Computed values

Q: What does r²SCAN+rVV10 give for Rb2Te2S in Cc?
A: The crystal density is 4.17 g/cc, the energy above the convex hull of competing phases is 26 meV per atom and the cohesive energy Ec is 2.84 eV atom⁻¹.

Q: What does r²SCAN+rVV10 give for HfGeTe in P4/nmm?
A: The mean atomic volume is 21.1 Å3/atom.
Measurements on it find a volume of 21.22 Å³/atom (diffraction).

Task: estimate the HSE result for NaLiAgTaS4 in I222.
Answer: theoretical min. direct gap 2.70 eV

Task: estimate the r²SCAN+rVV10 result for KZrSe2F in P21/m.
Answer: formation energy -2.25 eV atom⁻¹

Task: estimate the r²SCAN result for Sr2BN2Br in R-3m.
Answer: crystal density 3.74 g/cc, energy above the convex hull of competing phases -43 meV per atom and cohesive energy Ec 5.06 eV atom⁻¹
Measurements on Sr2BN2Br (trigonal) find a density of 3.77 g/cm³ (X-ray density).

Task: estimate the r²SCAN result for PtZnSi in P4/nmm.
Answer: crystal density 9.71 g/cc, energy above the convex hull of competing phases 31 meV per atom, cohesive energy Ec 4.43 eV atom⁻¹ and density of states at the Fermi level 0.34 per eV per atom

Q: What does HSE06 momentum matrix elements and transition energies give for Hg in Al18Ga18N36?
A: The coefficient of radiative electron capture is 0.659 10⁻¹³ cm³/s.

Task: estimate the r²SCAN result for BaBiO2I in Cmcm.
Answer: formation energy -2.02 eV atom⁻¹

Q: What does r²SCAN give for SrSm2S2F4 in I4/mmm?
A: The mean atomic volume is 16.8 Å3/atom.

Q: What does HSE (25% exact exchange, 33% in cubic BN) with charged-cell correction give for diamond (C), doped with 10^19.3 cm⁻³ B, grown at 1700 °C?
A: The thermal ionisation energy of the acceptor is 0.318 eV.

Task: estimate the HSE result for Sn(TeO3)2 in P-3.
Answer: theoretical VBM–CBM gap 4.01 eV

Q: What does RPBE energies in a Boltzmann average over cells with 0 to 3 CO give for the bimetallic Rh/Ru(0001) surface subjected to +1.5% strain at a temperature of 220 °C?
A: The θ_CO is 0.36 ML.

Q: What does GGA-PBE give for a surface of H2N–Si–Si(O)–F dimers strained by +0.5%?
A: The sum of the strain and steric energies is 0.85 eV per dimer.

Task: estimate the r²SCAN result for a TmCuPb(10-12) slab in P63mc.
Answer: Ead (intact CH4, r2SCAN) -0.24 eV

Task: estimate the r²SCAN+rVV10 result for ZnBeTe2 in Pmn21.
Answer: net magnetic moment μ 0.00 Bohr magnetons per atom

Q: What does PBE with harmonic transition-state theory and trapping give for H in Rh with 10 ppm Cu at 145 °C and +0.7 GPa (remark: positive pressure is hydrostatic tension)?
A: The log₁₀[D_app/(m² s⁻¹)] is -12.09 and the log₁₀ of the gas permeability in mol/(m·s·Pa^(1/2)) is -14.95.